{"formula": "LiAuH₂", "sg": "R3̄m, rhombohedral", "case": "under uniaxial strain of -1% in the [112̄0] direction", "xc": "hybrid DFT (HSE06)", "min. optical phonon freq. at Γ (imag. as negative) [cm-1]": 216.4}
{"formula": "SrCaAu₂P₂", "sg": "Imm2, orthorhombic", "xc": "r²SCAN+SOC", "average volume per atom [A^3/atom]": 22}
{"formula": "Rb₂MnCl₅Br", "sg": "I4mm, tetragonal", "xc": "SevenNet-l3i5 (machine-learned potential)", "B0 [GPa]": 11}
{"formula": "GaAuBi₂", "sg": "R3m, rhombohedral", "xc": "vdW-DF3-opt2", "DOS within ~0.2 eV of EF [states/eV per atom]": 0.539, "mean Fermi velocity ⟨vF⟩ [10⁵ m/s]": 5.820}
{"formula": "ScPd₂Zn₃", "sg": "P6/mmm, hexagonal", "xc": "HSEsol", "min. optical phonon freq. at Γ (imag. as negative) [cm-1]": 35.86}
{"formula": "TiFeCoSi", "sg": "F4̄3m, cubic", "case": "(001)-plane biaxial strain: -0.75%", "xc": "PBEsol+DMFT", "calculated VBM–CBM gap [eV]": 0.0}
{"formula": "pyrite FeS₂", "sg": "Pa3̄, cubic", "case": "10 GPa", "xc": "DFT (r2SCAN)", "average volume per atom [A^3/atom]": 12, "measured": "FeS2 (Pa-3) at ambient pressure: volume 13.24 Å³/atom (diffraction)"}
{"formula": "Na₂Pt₂P₂SO₇", "sg": "Cm, monoclinic", "xc": "DFT (r2SCAN)", "average volume per atom [A^3/atom]": 16}
{"formula": "Cd₄SSeTe₂", "sg": "R3m, rhombohedral", "case": "(0001)-plane biaxial strain: -1%", "xc": "PET-MAD-S 1.6 (machine-learned potential)", "total energy per atom referenced to zero strain [meV/atom]": 1.496, "half-trace of the in-plane stress tensor (compression negative) [GPa]": -0.774}
{"formula": "YCrF₆", "sg": "Fm3̄m, cubic", "xc": "DFT (PBEsol)", "remark": "without LO-TO splitting", "ω_max(Γ) [cm-1]": 642}
{"formula": "Pb₂SnS₂Te", "sg": "P3̄m1, trigonal", "case": "4 GPa", "xc": "DFT (r2SCAN)", "cell length a [Å]": 4.227, "c-axis length [Å]": 10.31, "density [g/cc]": 7.548, "mean nearest-neighbour distance [Å]": 2.943, "smallest first-neighbour distance of tin [Å]": 2.878, "distance from Sn to its farthest first-shell neighbor [Å]": 2.878}
{"formula": "MgLa₂Ga₃", "sg": "P4/mmm, tetragonal", "xc": "DFT (PBEsol)", "C33 [GPa]": 109.5, "C44 [GPa]": 44.05, "polycrystalline Poisson's ratio ν (Hill average)": 0.284}
{"formula": "ordered SrSe₀.₈Te₀.₂", "sg": "Immm, orthorhombic", "xc": "optB88-vdW", "average volume per atom [A^3/atom]": 32}
{"formula": "Y₂IrRh", "sg": "Fm3̄m, cubic", "xc": "vdW-DF-cx", "remark": "doubtful: it includes the strain energy of another functional's geometry", "formation energy from the elements [eV atom⁻¹]": -0.9}
{"formula": "W₃MoS₂Se₆", "sg": "P3m1, trigonal", "case": "(0001)-plane biaxial strain: +1.5%", "xc": "HSE06+D3(BJ)", "calculated direct band gap [eV]": 1.036, "total energy per atom referenced to zero strain [meV/atom]": 7.250, "half-trace of the in-plane stress tensor (compression negative) [GPa]": 4.116}
{"formula": "AgAuSn₄", "sg": "P4/mmm, tetragonal", "xc": "hybrid DFT (HSE06)", "min. optical phonon freq. at Γ (imag. as negative) [cm-1]": 30.95}
{"formula": "NaYLuF₇", "sg": "Amm2, orthorhombic", "xc": "DFT (PBEsol)", "calculated direct band gap [eV]": 5.687}
{"formula": "ordered ZnS₀.₂₅Se₀.₇₅", "sg": "Cm, monoclinic", "case": "(001)-plane biaxial strain: -1.5%", "xc": "DFT (r2SCAN)", "calculated VBM–CBM gap [eV]": 2.0}
{"formula": "Zr₃CoNi₂Ga₃", "sg": "P6̄2m, hexagonal", "case": "at the lattice parameters of Zr₃CoNi₂Al₃", "xc": "DFT (r2SCAN)", "mean nearest-neighbour distance [Å]": 2.586, "average distance from the Ga site to its 12 nearest neighbors [Å]": 2.830}
{"formula": "Li₇O₂Cl₃", "sg": "I4/mmm, tetragonal", "xc": "MACE-MPA-0 (machine-learned potential)", "remark": "without LO-TO splitting", "ω_max(Γ) [cm-1]": 593}
{"formula": "Cd₃Mg₃S₄Se₂", "sg": "P3m1, trigonal", "xc": "r²SCAN+D3(BJ)", "remark": "doubtful: it includes the strain energy of another functional's geometry", "formation energy from the elements [eV atom⁻¹]": -1.2}
{"formula": "Mg₅S₃SeTe", "sg": "Imm2, orthorhombic", "xc": "hybrid DFT (HSE06)", "calculated direct band gap [eV]": 2.817}
{"formula": "TiAgF₆", "sg": "P1̄, triclinic", "case": "(001)-plane biaxial strain: +1%", "xc": "DFT (r2SCAN)", "min. optical phonon freq. at Γ (imag. as negative) [cm-1]": 88.60}
{"formula": "HgAl₂SeTe₃", "sg": "P1, triclinic", "xc": "DFT (PBEsol)", "min. optical phonon freq. at Γ (imag. as negative) [cm-1]": 40.47}
{"formula": "Cd₄Zn₂Al", "sg": "I4/mmm, tetragonal", "xc": "DFT (PBEsol)", "formation energy from the elements [eV atom⁻¹]": 0.2}
{"formula": "Sn2PbSi", "sg": "P3m1", "xc": "PET-OMat-S (machine-learned potential)", "C44 [GPa]": 16.41, "polycrystalline Poisson's ratio ν (Hill average)": 0.290, "aggregate compressional wave velocity VP [km/s]": 3.288, "transverse sound velocity vt of the polycrystalline aggregate [km/s]": 1.788, "Debye temperature from elastic constants [K]": 183.8}
{"formula": "SnPbGe2Si8", "sg": "P1", "case": "-1.2% biaxial strain in the (010) plane", "xc": "MN15", "calculated VBM–CBM gap [eV]": 1.8}
{"formula": "NbPd₂Zn", "sg": "I4/mmm, tetragonal", "xc": "MACE-MPA-0 (machine-learned potential)", "formation energy from the elements [eV atom⁻¹]": -0.4}
{"formula": "GaAl3B2P6", "sg": "P3m1", "xc": "r²SCAN+D3(BJ)", "formation energy from the elements [eV atom⁻¹]": -0.4}
{"formula": "Hf₂SnS₆", "sg": "P3̄m1, trigonal", "case": "0.5 GPa", "xc": "M08-HX", "calculated direct band gap [eV]": 5.054}
{"formula": "Rb2BaCd2O4", "sg": "C2/m", "xc": "MS1", "average volume per atom [A^3/atom]": 22}
{"formula": "Sc3Zr2TiCo6", "sg": "Cmmm", "case": "-1.2% biaxial strain in the (001) plane", "xc": "DFT (r2SCAN)", "remark": "doubtful", "min. optical phonon freq. at Γ (imag. as negative) [cm-1]": 120.3}